Simulation summary

1. Ba4Mg2In2Si3Ge (Fmm2), +0.5% uniaxial strain along [001]: optB88-vdW density of electronic states g(E) within roughly 0.4 eV on either side of the Fermi level 0.454 states/eV per atom
2. HfTi4Se10 (P-3m1), -1.5% biaxial strain in the (0001) plane: PBE+D3(BJ) density of electronic states g(E) within roughly 0.4 eV on either side of the Fermi level 0.305 states/eV per atom, E_strained − E_unstrained 4.459 meV/atom, mean biaxial stress (tension positive) -2.067 GPa
3. TaHf6C7 (R-3m): PBE density of electronic states g(E) within roughly 0.4 eV on either side of the Fermi level 0.190 states/eV per atom
4. Ti3NbO8 (Immm), -1.5% biaxial strain parallel to (001): GFN1-xTB (tight binding) (remark: doubtful: the average over energy may be far from the value at the Fermi level itself, and can even change the other way) density of electronic states g(E) within roughly 0.4 eV on either side of the Fermi level 0.390 states/eV per atom
5. Ni4In7Sb (R3m), -1.2% biaxial strain in the (0001) plane: LDA density of electronic states g(E) within roughly 0.4 eV on either side of the Fermi level 0.399 states/eV per atom, E_strained − E_unstrained 2.313 meV/atom, mean biaxial stress (tension positive) -1.858 GPa
6. Nb2TiWO8 (Cm), -0.75% uniaxial strain along [001]: r2SCAN density of electronic states g(E) within roughly 0.4 eV on either side of the Fermi level 0.310 states/eV per atom, E_strained − E_unstrained 0.439 meV/atom, uniaxial tensile stress (negative in compression) -1.563 GPa
7. CoKF3 (P4/mmm), [100] axis strained uniaxially by -2%: PBEsol density of electronic states g(E) within roughly 0.4 eV on either side of the Fermi level 0.680 states/eV per atom, largest on-site spin moment 2.631 Bohr magnetons, E_strained − E_unstrained 1.622 meV/atom, uniaxial tensile stress (negative in compression) -1.993 GPa [experimental value: unstrained CoKF3 (P4/mmm): ordered moment = 3.33 μB (powder, for Co, neutron diffraction)]
8. Cu3Sr2O4Br2 (I4/mmm), [001] axis strained uniaxially by +0.5%: r2SCAN density of electronic states g(E) within roughly 0.4 eV on either side of the Fermi level 0.178 states/eV per atom, spin polarization near the Fermi level 15.06 %, largest on-site spin moment 0.623 Bohr magnetons
9. ordered NbW0.5Mo0.5Se4 (Pmm2), +0.5% biaxial strain parallel to (010): r2SCAN+D3(BJ) density of electronic states g(E) within roughly 0.4 eV on either side of the Fermi level 0.478 states/eV per atom
10. NbZrN2 (Pmma): rev-vdW-DF2 density of electronic states g(E) within roughly 0.4 eV on either side of the Fermi level 0.410 states/eV per atom
11. Ni3IrSi8 (P4/mmm): WC density of electronic states g(E) within roughly 0.4 eV on either side of the Fermi level 0.218 states/eV per atom
12. TiV2NbO8 (Pmmm), at 20 GPa: r2SCAN density of electronic states g(E) within roughly 0.4 eV on either side of the Fermi level 0.361 states/eV per atom, spin polarization near the Fermi level 86.09 %, largest on-site spin moment 1.383 Bohr magnetons
13. YBi2 (Cmce), on the lattice of LaBi2: PBE density of electronic states g(E) within roughly 0.4 eV on either side of the Fermi level 0.455 states/eV per atom
14. Ni9Pt2Fe (P4/mmm): PBEsol density of electronic states g(E) within roughly 0.4 eV on either side of the Fermi level 1.262 states/eV per atom, spin polarization near the Fermi level -50.26 %, largest on-site spin moment 2.823 Bohr magnetons
15. NbWMo2S8 (Pmm2), -3% uniaxial strain along [100]: r2SCAN (remark: doubtful) density of electronic states g(E) within roughly 0.4 eV on either side of the Fermi level 0.223 states/eV per atom
16. Si6Ge5Sn (P3m1), [0001] axis strained uniaxially by -2%: rev-vdW-DF2 density of electronic states g(E) within roughly 0.4 eV on either side of the Fermi level 0.066 states/eV per atom
17. Ga8Pb3 (Immm): r2SCAN+rVV10 density of electronic states g(E) within roughly 0.4 eV on either side of the Fermi level 0.351 states/eV per atom
18. Ti3TaCo12 (R-3m): LDA density of electronic states g(E) within roughly 0.4 eV on either side of the Fermi level 1.242 states/eV per atom
19. Sb (Cmce), at 2 GPa: LDA density of electronic states g(E) within roughly 0.4 eV on either side of the Fermi level 0.350 states/eV per atom
20. cementite (Fe3C) (Pnma), +2% uniaxial strain along [001]: LDA density of electronic states g(E) within roughly 0.4 eV on either side of the Fermi level 0.811 states/eV per atom, spin polarization near the Fermi level -31.17 %, largest on-site spin moment 2.089 Bohr magnetons
21. Sn2CuAu (R3), -1% biaxial strain parallel to (0001): PBE density of electronic states g(E) within roughly 0.4 eV on either side of the Fermi level 0.364 states/eV per atom, E_strained − E_unstrained 2.103 meV/atom, mean biaxial stress (tension positive) -1.437 GPa
22. BaZrNi8Sn2 (Cmmm), -0.75% uniaxial strain along [100]: PBEsol density of electronic states g(E) within roughly 0.4 eV on either side of the Fermi level 0.954 states/eV per atom
23. NaNb2O5 (Cmmm): r2SCAN density of electronic states g(E) within roughly 0.4 eV on either side of the Fermi level 0.189 states/eV per atom
24. MnCd3O4 (Pm-3m), [001] axis strained uniaxially by -4.5%: PBE density of electronic states g(E) within roughly 0.4 eV on either side of the Fermi level 0.061 states/eV per atom, largest on-site spin moment 4.342 Bohr magnetons